At the DFT (r2SCAN) level, hexagonal Hf₂ZrNi₉ [No. 194] shows a ρ_calc of 10.67 g/cm3, a formation energy ΔEcp relative to the most competing phases of 8 meV atom⁻¹, a crystal binding energy relative to isolated atoms of 5.50 eV/atom and a total DOS at the Fermi energy of 0.29 per eV per atom.
According to DFT (r2SCAN), hexagonal Ti₂FeZn₃ [No. 194] has a formation energy of -0.19 eV/atom.
According to r2SCAN+DMFT at 600 K with a fixed double counting, paramagnetic, orthorhombic Cr₂Co₄P₃ [No. 62] has a band gap of the paramagnetic state from DMFT of 0.0 eV, an instantaneous on-site magnetic moment m_inst (DMFT) of 2.76 μ_B and a long-time local moment from DMFT of 2.07 μ_B.
According to DFT (r2SCAN), monoclinic Be₂Al₆O₁₁ [No. 4] has an elastic shear modulus of 153 GPa and an elastic modulus (E) of 377 GPa.
At the hybrid DFT (HSE06) level, tetragonal HgMnTe [No. 129] shows a calculated VBM–CBM gap of 1.47 eV.
According to r2SCAN+rVV10, trigonal TeSe₂ [No. 164] has a calculated minimum direct band gap of 0.15 eV.
According to DFT (r2SCAN), orthorhombic W₂Ge [No. 51] has a volume of 18.4 Å³ per atom.
According to hybrid DFT (HSE06), Nd2NiHfAs2F4 [P3m1] (remark: 4f levels left out) has a calculated minimum direct band gap of 1.45 eV.
At the DFT (PBEsol) level, rhombohedral MgVN₂ [No. 166] shows a ρ_calc of 4.76 g/cm3, a formation energy ΔEcp relative to the most competing phases of 27 meV atom⁻¹ and a total DOS at the Fermi energy of 0.57 per eV per atom.
According to r2SCAN+U, MoO(OH) [Pmn21] has an elastic shear modulus of 64 GPa and an elastic modulus (E) of 169 GPa.
At the DFT (r2SCAN) level, cubic CsSrRhH₆ [No. 216] shows a net magnetic moment μ of 0.00 μ_B/atom.
According to DFT (r2SCAN), K8MnGa4Al3O16(OH)4 [P1] has a formation energy of -2.04 eV/atom.
According to DFT (r2SCAN), monoclinic Ca₂SiO₄ [No. 12] has a volume of 13.4 Å³ per atom. Experimentally, Ca2SiO4 (P21/c) has a volume of 12.37 Å³/atom (diffraction).
According to hybrid DFT (HSE06), triclinic NaTi₂Ge₂NOF₁₈ [No. 2] has a calculated VBM–CBM gap of 5.39 eV.
According to DFT (r2SCAN), monoclinic WMo₂N₆ [No. 6] has a formation energy of -0.38 eV/atom.
At the r2SCAN+DMFT at 600 K, paramagnetic level, tetragonal RbTc₄O₈ [No. 87] (double counting: following, bands: r2scan, kelvin: 600) shows a band gap of the paramagnetic state from DMFT of 0.0 eV, a long-time local moment from DMFT of 2.28 μ_B and an instantaneous on-site magnetic moment m_inst (DMFT) of 2.59 μ_B.
According to DFT (r2SCAN), Fe7CoB16 [Pm] has an elastic shear modulus of 237 GPa and an elastic modulus (E) of 571 GPa.
According to r2SCAN+U, orthorhombic LiFeO₂ [No. 59] has a net magnetic moment μ of 0.00 μ_B/atom.
According to DFT (r2SCAN), KBa2SrCrTiRu2O12 [Cmme] has a stabilisation energy of the lowest-energy order found (collinear or non-collinear) with respect to the candidate's own magnetic order of 7.3 meV per magnetic atom, an energy gain of noncollinear order at fixed geometry of 8.4 meV per magnetic atom, an angle between moments on the nearest non-collinearly aligned neighbours of 162 deg, a noncollinear stabilization energy relative to the most stable collinear configuration of 7.3 meV per magnetic atom, an E(lowest coplanar or collinear) − E(noncoplanar) of 0.0 meV per magnetic atom and an energy of the FM state above the lowest magnetic order (collinear or noncollinear) of 258 meV per magnetic atom.
At the DFT (r2SCAN) level, orthorhombic Ta₃N₄ [No. 38] shows a net magnetic moment μ of 0.00 μ_B/atom.
At the r2SCAN+rVV10 level, orthorhombic CuGaMoO₅ [No. 29] shows a ρ_calc of 5.82 g/cm3, a formation energy ΔEcp relative to the most competing phases of 38 meV atom⁻¹ and a crystal binding energy relative to isolated atoms of 5.23 eV/atom.
According to DFT (r2SCAN), orthorhombic K₂Ba₂SCl₄ [No. 25] has a volume of 31.8 Å³ per atom.
At the DFT (r2SCAN) level, the (100) surface of Ag2GeS3 [Cmc21] shows an E_surf of 0.17 J/m^2.
According to hybrid DFT (HSE06), LiNbO3-type FeInO₃ [No. 161] has a calculated minimum direct band gap of 3.77 eV and a calculated Eg (with SOC) of 3.62 eV.
At the DFT (r2SCAN) level, tetragonal HfMoCo₄Al₂ [No. 123] shows a ρ_calc of 8.95 g/cm3, a formation energy ΔEcp relative to the most competing phases of 0 meV atom⁻¹, a crystal binding energy relative to isolated atoms of 5.17 eV/atom and a total DOS at the Fermi energy of 0.20 per eV per atom.
According to r2SCAN+rVV10, trigonal NdBiPtO₆ [No. 150] (no spin) has a ρ_calc of 8.68 g/cm3.
According to DFT (r2SCAN), CoNi5Ga3GeAs2 [Pmn21] (remark: the magnetic order is undecided) has a net magnetic moment μ of 0.03 μ_B/atom.
At the DFT (r2SCAN) level, orthorhombic InPaO₄ [No. 18] shows a formation energy of -2.96 eV/atom.
At the r2SCAN+U level, Ca2Cu3Mn3Ti2Tc6O24 [R-3] shows a net magnetization after relaxing the spin orientations of 0.25 T and an energy of the FM state above the lowest magnetic order (collinear or noncollinear) of 162 meV per magnetic atom.
According to DFT (r2SCAN), the cubic Zn₄Ge₄SbAs₇(331) surface [No. 216] has an E_surf of 0.45 J/m^2.
At the r2SCAN+U level, triclinic Fe₈Ti₃O₁₆ [No. 2] shows an elastic shear modulus of 55 GPa and an elastic modulus (E) of 144 GPa.
According to DFT (r2SCAN), monoclinic Ba₃Sb₂P₄ [No. 11] has a ρ_calc of 4.24 g/cm3, a formation energy ΔEcp relative to the most competing phases of 112 meV atom⁻¹, a crystal binding energy relative to isolated atoms of 3.61 eV/atom and a total DOS at the Fermi energy of 0.33 per eV per atom.